Computed values

When hexagonal Zr2InN [#194] is calculated with AM05 (remark: doubtful: it includes the strain energy of another functional's geometry), the formation energy is -1.29 eV atom⁻¹. We ran PBE on trigonal Ag2CuAl [#156] and found that its formation energy is -0.02 eV atom⁻¹. When TiMo [Pm-3m] is calculated with PET-OMat-S (machine-learned potential), the formation energy is -0.03 eV atom⁻¹. We ran PBE on cubic ZrTi3Ni4Sn4 [#215] and found that its formation energy is -0.57 eV atom⁻¹. We ran LDA on cubic MoRu2Al [#225] and found that its formation energy is -0.29 eV atom⁻¹. We ran r2SCAN on 8H-SiC [P63mc] (started as P63mc (form 1)) (remark: doubtful: it includes the strain energy of another functional's geometry) and found that its formation energy is -0.36 eV atom⁻¹. When SiC (β, cubic, F-43m) is measured, the formation enthalpy is -65.3 kJ/mol (298 K). We ran revPBE on trigonal In2PSb [#156] (remark: doubtful: it includes the strain energy of another functional's geometry) and found that its formation energy is -0.10 eV atom⁻¹. When zinc-blende ZnSe is calculated with optB88-vdW, the formation energy is -0.68 eV atom⁻¹. In the lab, it shows a formation enthalpy of -163 kJ/mol (298 K). We ran PBEsol on CaGa2 [R-3m] and found that its formation energy is -0.22 eV atom⁻¹. In the lab, CaGa2 (P63/mmc) shows a formation enthalpy of -116 kJ/mol (give or take 0.05, at 298 K, by liquid-gallium solution calorimetry). We ran AM05 on tetragonal NbRuNiAl [#99] and found that its formation energy is -0.39 eV atom⁻¹. When cubic IrPt3 [#221] is calculated with PBEsol, the formation energy is 0.08 eV atom⁻¹. We ran LAK on tetragonal KTcS4 [#88] (remark: doubtful: it includes the strain energy of another functional's geometry) and found that its formation energy is -0.67 eV atom⁻¹. We ran LDA on trigonal TaNbSi [#156] and found that its formation energy is -0.05 eV atom⁻¹. We ran PBEsol on tetragonal ScAlN2 [#115] and found that its formation energy is -1.50 eV atom⁻¹. We ran PET-OMAD-S (machine-learned potential) on tetragonal In2AlPAs2 [#119] and found that its formation energy is -0.27 eV atom⁻¹. We ran LAK on tetragonal SnSiO4 [#82] and found that its formation energy is -2.31 eV atom⁻¹. When tetragonal Zr2NbCN2 [#107] is calculated with SCAN (remark: doubtful: it includes the strain energy of another functional's geometry), the formation energy is -1.40 eV atom⁻¹. When chalcopyrite magnesium germanium phosphide is calculated with PBEsol, the formation energy is -0.29 eV atom⁻¹. When hexagonal MoAl5 [#182] is calculated with PBEsol, the formation energy is -0.24 eV atom⁻¹. When cubic YAuPb [#216] is calculated with PBEsol, the formation energy is -0.74 eV atom⁻¹. When antifluorite Li2S [Fm-3m] is calculated with PET-OMat-S (machine-learned potential), the formation energy is -1.36 eV atom⁻¹. Experimentally, Li2S (Fm-3m) has a formation enthalpy of -447 kJ/mol (cubic). When hexagonal AlWRuC [#187] is calculated with r2SCAN, the formation energy is 0.02 eV atom⁻¹. We ran PET-MAD-S 1.6 (machine-learned potential) on trigonal TaWN [#156] and found that its formation energy is -0.44 eV atom⁻¹. When Hf2TiN3 [P-3m1] is calculated with PBE (remark: doubtful: it includes the strain energy of another functional's geometry), the formation energy is -1.83 eV atom⁻¹.